epsilon-FeSi [P213]
functional: DFT (PBE)
formation energy from the elements: -0.48 eV per atom
experiment: formation enthalpy = -19.2 kcal/mol (FeSi type)

beta-GaSe [P6_3/mmc], two-dimensional crystal, 2L
functional: hybrid DFT (HSE06)
valence band maximum below the vacuum level: 5.95 eV
experiment: GaSe (phase not stated): ionisation energy = 5.4 eV

cubic BH4K (110) [F-43m], film thickness 4.7 Å
functional: DFT-LDA
specific surface energy: 0.33 J m-2

Li3NaNb2O12Ta2 [Cm]
functional: DFT (PBE)
formation energy from the elements: -2.52 eV per atom

CIY [C2/m]
functional: PBE+D3(BJ)
cell length a: 7.202 Å
unit cell dimension b: 3.857 Å
lattice parameter c: 10.38 Å
crystal density: 5.257 g/cc
mean nearest-neighbor separation: 2.246 Å
interaxial angle β in the conventional cell: 93.81 deg
experiment: a = 7.217, b = 3.881, c = 10.435 Å (layered monoclinic C2/m, 300 K, x-ray powder diffraction, on the paper's own axes)

CaHfSi2 (010) [Amm2], film thickness 6.0 Å
functional: DFT (PBEsol)
remark: doubtful: it includes the strain energy of another functional's geometry
specific surface energy: 1.79 J m-2

chalcopyrite CuGaSe2 [I-42d], (110) surface, 9.9 Å film
functional: hybrid DFT (HSE06)
calculated smallest direct gap: 2.065 eV
experiment: bulk CuGaSe2 (I-42d): band gap = 1.63 eV

B2BrLaO4 [P-1]
functional: DFT (PBEsol)
formation energy from the elements: -2.75 eV per atom

In2SeTe [C2/m], two-dimensional crystal, 2L
functional: HSE06@PBE
EA: 3.81 eV

CdGe2O12Si2Zn3 [P1]
functional: DFT (PBEsol)
formation energy from the elements: -1.79 eV per atom

Mg3O5Zn2 (001) [Immm], film thickness 15.1 Å
functional: DFT (PBE)
EA: 4.48 eV

CGe4Si3 [Pm], Sb substituting for Ge (site 2 of 4), 25% Sb doping
functional: DFT (r2SCAN)
mean density of states in a window of roughly ±0.4 eV centred on EF: 0.208 states/eV per atom